DFT results

Compound  Symmetry  Case  Theory  Remark  Result  experiment
Si3Sr2  Cmcm, No. 63  (001) biaxial strain, ε = -2.4%  PET-OMat-S (machine-learned potential)  -  atomic volume 24.4 Å³/atom  -
Co2Hf2InIr2Zn  P-4m2, No. 115  -  PET-OMat-S (machine-learned potential)  -  elastic tensor component C44 93.51 GPa; Voigt-Reuss-Hill Poisson ratio ν_VRH 0.343; aggregate compressional wave velocity VP 4.315 km/s; vt (polycrystal) 2.112 km/s; Debye temperature from elastic constants 282.6 K  -
GaPdV  P63/mmc, No. 194  -  GGA-PBEsol  not the ground state; doubtful  theoretical VBM–CBM gap 0.00 eV  -
TlSe-type TlInS2  I4/mcm  -  r²SCAN  -  atomic volume 26.1 Å³/atom  TlInS2 (P63/mmc): volume = 23.43 Å³/atom (diffraction)
Cl3CsGa  Pm-3m, No. 221  relaxed from Pm-3m  r²SCAN  -  Voigt-Reuss-Hill Poisson ratio ν_VRH 0.298; aggregate compressional wave velocity VP 3.876 km/s; vt (polycrystal) 2.078 km/s; Debye temperature from elastic constants 229.6 K  -
As2F2O6Zr  P-3m1, No. 164  uniaxial [0001] strain of +2.4%  SevenNet-0+D3(BJ) (machine-learned potential)  -  ΔE vs. the undeformed cell 0.461 meV atom⁻¹; σ_uniaxial (tensile > 0) 0.371 GPa  -
As4Cu4Y3  Immm, No. 71  -  GGA-PBEsol  without LO-TO splitting  highest-frequency Γ mode without LO–TO splitting 295 1/cm  -
D019 Fe3Ga  -  +2% uniaxial deformation along [0001], cell otherwise fixed  DFT-LDA  -  net spin moment 1.53 μ_B/atom  -
CoPdSi2Zr  F222, No. 22  ordered variant in F222  GGA-PBEsol  -  atomic volume 14.3 Å³/atom  -
CdGa4P4Se  Cm  -  B3LYP  -  theoretical minimum direct energy gap 2.394 eV  -
SiC  P3m1  -1% uniaxial strain along [1-100]  GFN1-xTB (tight binding)  -  theoretical minimum direct energy gap 2.913 eV  unstrained SiC (3C, F-43m): smallest direct gap = 6.0 eV (298 K)
hcp Fe  -  applied [11-20]–[1-100] shear of +3.6%  GW (G0W0 from PBEsol)  -  density of states within about 0.2 eV of the Fermi energy 1.190 states/eV per atom; mean Fermi speed 3.457 10⁵ m/s  -
C5FeO5  C2/c  at 2 GPa  r2SCAN+D3(BJ)  doubtful  mh* (harmonic average over directions) 5.458 mₑ  -
HfTe5  Cmcm  -  r2SCAN+D3(BJ)  -  theoretical VBM–CBM gap 0.00 eV  band gap = 0.03 eV (single crystal, 185 K, ARPES)
Mo4ReS9Te  Cm, No. 8  under biaxial strain of -2.4% in the (001) plane, other dimensions fixed  rVV10  -  density of states within about 0.4 eV of the Fermi energy 0.448 states/eV per atom; maximum local spin moment 0.000 Bohr magnetons; ΔE vs. the undeformed cell 9.838 meV atom⁻¹; half-trace of the in-plane stress tensor (compression negative) -3.177 GPa  -
hexagonal PRuZr  -  (11-20) biaxial strain, ε = -1%  r²SCAN  -  ΔE vs. the undeformed cell 3.566 meV atom⁻¹; half-trace of the in-plane stress tensor (compression negative) -3.807 GPa  -
Hf2S8SnZr  P1, No. 1  ordered variant in Cm  N12  doubtful: it includes the strain energy of another functional's geometry  total energy with respect to the C2/m-ordered phase 2.074 meV atom⁻¹  -
HfSi8Zr3  P-1, No. 2  -  GGA-PBEsol  -  density of states within about 0.4 eV of the Fermi energy 0.263 states/eV per atom; total energy with respect to the Cm-ordered phase 0.094 meV atom⁻¹  -
HfZr3P4  P-6m2  P-6m2 order with 20% unlike pairs  r²SCAN  -  density of states within about 0.4 eV of the Fermi energy 0.298 states/eV per atom; total energy with respect to the P-3m1-ordered phase -1.154 meV atom⁻¹  -
CoHf2Zr  Cmc21, No. 36  -  GGA-PBEsol  -  density of states within about 0.2 eV of the Fermi energy 1.152 states/eV per atom  -
InLa2O6Sc  P21/c, No. 14  pressure: 9 GPa  HSE  -  longest La bond length in the first coordination shell 2.889 Å; dilatation ΔV/V -4.828 %  -
Ir2Ni2Ge3Si  Pm  +3% biaxial strain in the (010) plane, other dimensions held  PET-MAD-S 1.6 (machine-learned potential)  -  ΔE vs. the undeformed cell 28.33 meV atom⁻¹; half-trace of the in-plane stress tensor (compression negative) 10.04 GPa  -
SSb4Se  P-3m1, No. 164  lattice fixed to that of Bi4SeS  DFT-LDA  -  density of states within about 0.4 eV of the Fermi energy 0.532 states/eV per atom  -
AsGa2P  Cm, No. 8  (010) biaxial strain, ε = +1%  GW (G0W0 from r2SCAN)  -  theoretical VBM–CBM gap 1.93 eV  unstrained GaP0.5As0.5 (alloy, F-43m): band gap = 2.05 eV
NiO4PbRb2  P2/m, No. 10  -  GGA-PBEsol  -  maximum local spin moment 1.543 Bohr magnetons  -
Hf4Se10Zr  -  nanosheet  GGA-PBEsol  doubtful: the result may have an error that comes from the set-up or the analysis  electron effective mass 0.31 mₑ  -
C3N3Ti4V2  P3m1, No. 156  -  r²SCAN  -  atomic volume 9.7 Å³/atom  -
Co2Fe4Ni3Pt  Amm2, No. 38  pressure: 9 GPa  r²SCAN  -  density of states within about 0.2 eV of the Fermi energy 0.651 states/eV per atom; spin polarization around the Fermi energy -61.46 %; maximum local spin moment 3.010 Bohr magnetons  -
Co2CrSe4  C2/m, No. 12  -  SevenNet-l3i5 (machine-learned potential)  -  incompressibility 80 GPa  -
Sb5Se4  I4/m  -  r2SCAN+D3(BJ)  -  formation enthalpy 0.04 eV atom⁻¹  -
zircon-type ScPO4  I41/amd  +1.6% uniaxial strain along [100]  r²SCAN  doubtful  mh* (harmonic average over directions) 2.587 mₑ  -
1T-Se2Sn  -  -  HSE  -  theoretical VBM–CBM gap 1.20 eV  band gap = 1.02 eV